Simulation summary

Calculations on orthorhombic AlNbO4 (space group #36) with DFT-PBEsol yield a volume of 12 Å³ per atom. With PET-OMat-S (machine-learned potential), we obtain for orthorhombic Rh (space group #63) a volume of 14 Å³ per atom. In experiments on Rh (Fm-3m), the volume is 13.75 Å³/atom (diffraction). Calculations on TiVZn6 (space group P4/mmm) with PET-MAD-S 1.6 (machine-learned potential) yield a volume of 14 Å³ per atom. With PET-OMat-S (machine-learned potential), we obtain for tetragonal LaMnSi (space group #129) a volume of 21 Å³ per atom. With PET-OMAD-S (machine-learned potential), we obtain for ScTaO4 (space group Cmmm) a volume of 12 Å³ per atom. With DFT-PBEsol, we obtain for triclinic Al2B2As3Sb (space group #1) a volume of 19 Å³ per atom. With MACE-MPA-0 (machine-learned potential), we obtain for orthorhombic GaBO2S (space group #46) a volume of 14 Å³ per atom. Calculations on rock-salt InN (space group #225) with DFT-PBE yield a volume of 13 Å³ per atom. In the lab, InN (P63mc) shows a volume of 15.39 Å³/atom (diffraction).